B2 AlCo
functional: LDA
mass per unit volume: 6.501 g/cc
average distance from each atom to its closest neighbor: 2.425 angstrom
cell parameter a: 2.800 angstrom
average distance from the Co site to its 8 nearest neighbors: 2.425 angstrom
observed: density 6.04 g/cm³ (given as specific gravity), a = 2.86 Å

ilmenite MgO3Sn, -1.5% biaxial strain in the (0001) plane
functional: WC
effective mass of electrons: 0.28 m0